DFT results

Formula & Space group & experimental value & Functional & Result \\
\hline
orthorhombic AlOCl & Pmmn & a = 3.61, b = 3.62, c = 7.67 Å (diffraction, on the paper's own axes) & DFT-PBE & lattice constant a 3.171 Å; lattice constant c 8.910 Å \\
A15 Nb$_{3}$Ge & - & a = 5.158 Å (A15, neutron irradiated to 2.1e19 n/cm2, disordered, X-ray diffraction) & DFT-PBE & lattice constant a 5.163 Å \\
monoclinic IrNa$_{2}$O$_{3}$ & C2/m & a = 5.427, b = 9.395, c = 5.614 Å (monoclinic honeycomb, single crystal, x-ray diffraction, on the paper's own axes) & revPBE+D3 & lattice constant a 5.479 Å; lattice constant b 9.451 Å; lattice constant c 5.537 Å; cell angle β 109.57 degrees \\
1T-ZrSe2 & P-3m1 & a = 3.771, c = 6.148 Å (CdI2 type) & r2SCAN-L & lattice constant a 3.802 Å; lattice constant c 6.400 Å \\
cubic BaF$_{2}$ & Fm$\bar{3}$m & a = 6.19 Å & SCAN & lattice constant a 6.179 Å \\
CaFe4Sb12 & Im-3 & a = 9.162 Å (filled skutterudite) & revPBE & lattice constant a 9.254 Å \\
monoclinic Hg$_{3}$Tl$_{2}$Te$_{4}$ & C2/c & - & revPBE+D3 & lattice constant a 12.425 Å; lattice constant b 7.511 Å; lattice constant c 13.441 Å; cell angle β 117.21 degrees \\
cubic USi$_{3}$ & Pm$\bar{3}$m & a = 4.03 Å (cubic, X-ray diffraction) & vdW-DF2 & lattice constant a 4.163 Å \\
calomel (HgCl) & - & a = 4.45, c = 10.89 Å (calomel, tetragonal) & optB88-vdW & lattice constant a 4.501 Å; lattice constant c 11.071 Å \\
alpha-Co$_{2}$SiO$_{4}$ & - & a = 10.287, b = 5.989, c = 4.778 Å (55 K, diffraction, on the paper's own axes) & optB88-vdW & lattice constant a 10.114 Å; lattice constant b 5.963 Å; lattice constant c 4.848 Å \\
tetragonal IrO$_{2}$ & P4$_{2}$/mnm & a = 4.5, c = 3.15 Å (C4 (rutile) type) & r2SCAN+D4 & lattice constant a 4.477 Å; lattice constant c 3.159 Å \\
InAgCs$_{2}$Cl$_{6}$ double perovskite & Fm$\bar{3}$m & a = 10.481 Å (cubic double perovskite (elpasolite), powder XRD) & optB86b-vdW & lattice constant a 10.460 Å \\
rhombohedral Co$_{3}$Lu & R$\bar{3}$m & a = 4.955, c = 24.101 Å (PuNi3 type, X-ray diffraction) & RPBE & lattice constant a 4.991 Å; lattice constant c 24.252 Å \\
orthorhombic CsGeB$_{3}$O$_{7}$ & Pna2$_{1}$ & a = 9.542, b = 9.823, c = 7.009 Å (293 K, diffraction, on the paper's own axes) & DFT (r2SCAN) & lattice constant a 9.608 Å; lattice constant b 9.846 Å; lattice constant c 7.016 Å \\
hexagonal Laves phase Ru$_{2}$Gd & - & a = 5.276, c = 8.904 Å (MgZn2 type (C14)) & HSE06+D3 & lattice constant a 5.153 Å; lattice constant c 8.878 Å \\
L12 Pt$_{3}$Y & - & a = 4.075 Å (ordered Cu3Au type) & PBE0 & lattice constant a 4.088 Å \\
CaTa2O6 & Pnma & a = 11.068, b = 7.505, c = 5.378 Å (diffraction, on the paper's own axes) & RPBE & lattice constant a 11.304 Å; lattice constant b 7.631 Å; lattice constant c 5.485 Å \\
cubic EuF$_{2}$ & Fm$\bar{3}$m & a = 5.808 Å (fluorite type (C1)) & optB88-vdW & lattice constant a 5.824 Å \\
rock-salt VN & Fm-3m & a = 4.13 Å (NaCl type) & HSE06+D3 & lattice constant a 4.131 Å \\
cubic RhGd & Pm$\bar{3}$m & a = 3.44 Å (CsCl type) & r2SCAN+D4 & lattice constant a 3.434 Å \\
orthorhombic NiCeC$_{2}$ & Amm2 & a = 3.874, b = 4.546, c = 6.159 Å (orthorhombic Amm2, 293 K, single crystal XRD, on the paper's own axes) & DFT (r2SCAN) & lattice constant a 3.872 Å; lattice constant b 4.504 Å \\
rhombohedral CsIO$_{3}$ & R3m & a = 6.605 Å & HSE06+D3 & lattice constant a 6.541 Å; lattice constant c 7.971 Å \\
c-BAs & - & a = 4.777 Å (cubic, 298 K) & DFT (r2SCAN) & lattice constant a 4.784 Å \\
hexagonal YAlO3 & P63/mmc & a = 3.678, c = 10.52 Å (hexagonal) & revTPSS & lattice constant a 3.468 Å; lattice constant c 11.383 Å \\